First-principles data

Ba₂YGaTe₅ (Cmc2₁, #36), on the r2SCAN+rVV10 structure by HLE17 -> computed bandgap energy 0.79 eV; vs experimental value: band gap 1.08 eV (powder, diffuse reflectance)